According to GGA-PBEsol, CdHgSTe (P3m1) (biaxially strained by +1.6% in the (0001) plane, cell otherwise fixed) has an average nearest-neighbor distance ⟨d$_{NN}$⟩ of 2.629 angstrom, a shortest bond length from Cd to its first coordination sphere of 2.533 angstrom and a maximum first-shell bond length around cadmium of 2.787 angstrom.
According to PBE+U, NaGdVO4 (Pbcm) has a maximum local spin moment of 6.840 Bohr magnetons.
At the GGA-PBEsol level, Hg2Cd2S3Se (P3m1) shows an elastic stiffness constant C$_{44}$ of 13.48 GPa, a Hill-averaged Poisson ratio of 0.376, a longitudinal wave speed c$_{L}$ in a polycrystal of 3.519 km s⁻¹, an aggregate shear-wave velocity V$_{S}$ of 1.571 km s⁻¹ and a Debye characteristic temperature from elastic data of 178.1 K.
At the GGA-PBE level, Pb$_{4}$Sn$_{3}$Te$_{7}$ (C2/m) (uniaxial strain ε = +1% along [100]) shows a computed E$_{g}$ of 0.37 eV.
At the PET-OMAD-S (machine-learned potential) level, low kalsilite (KAlSiO$_{4}$) ((11$\bar{2}$0) biaxial strain, ε = -3%) shows an average volume per atom of 13.9 Å³/atom. In experiments on unstrained KAlSiO4 (P63), the volume is 14.32 Å³/atom (diffraction).
At the GGA-PBE level, TaCrC2 (P4/mmm) (on the lattice of TaMoC2) shows an average nearest-neighbor distance ⟨d$_{NN}$⟩ of 2.212 angstrom and an average Cr-site bond length (6 nearest neighbors) of 2.212 angstrom.
At the GGA-PBE level, Ti$_{2}$Rh$_{5}$Cu$_{2}$Al$_{5}$ (P4mm) shows a magnetic moment of 0.02 μ_B/atom.
According to PET-OMAD-S (machine-learned potential), Y$_{2}$CH$_{2}$ (I$\bar{4}$m2) has an average volume per atom of 21.3 Å³/atom.
At the PET-OMAD-S (machine-learned potential) level, fluorite-type Al2Cu (Fm-3m) (-2% biaxial strain in the (001) plane) (remark: without LO-TO splitting) shows an ω$_{max}$(Γ) of 311 1/cm.
According to HSE06@PBE, spinel Ge$_{3}$N$_{4}$ has a computed E$_{g}$ of 3.06 eV.
At the GW (G0W0@PBEsol) level, GaB$_{2}$N$_{3}$ (Imm2) shows a computed direct band gap of 4.572 eV.
According to GGA-PBE, Mn$_{2}$AuZn (P4/mmm) (uniaxial strain ε = -2.25% along [001]) has an average lateral strain of 1.011 %.
According to GGA-PBE, PdNi$_{6}$Al (P4/mmm) ((001) biaxial strain, ε = +1.6%) has a N(E) within ~0.2 eV of E$_{F}$ of 1.283 states/eV per atom, a spin polarization near the Fermi level of -56.04 % and a maximum local spin moment of 0.463 Bohr magnetons.
At the GGA-PBE level, Ru (Fm$\bar{3}$m) shows a compression modulus of 308 GPa. Measurements on Ru (P63/mmc) find a bulk modulus of 316 GPa.
At the HSE06 hybrid DFT level, RbGeBr$_{2}$I (P4/mmm) shows a computed E$_{g}$ of 0.79 eV.
According to GGA-PBE, GdRuNiSi$_{2}$ (I$\bar{4}$m2) (uniaxial strain ε = +1.5% along [001]) has a magnetic moment of 1.42 μ_B/atom.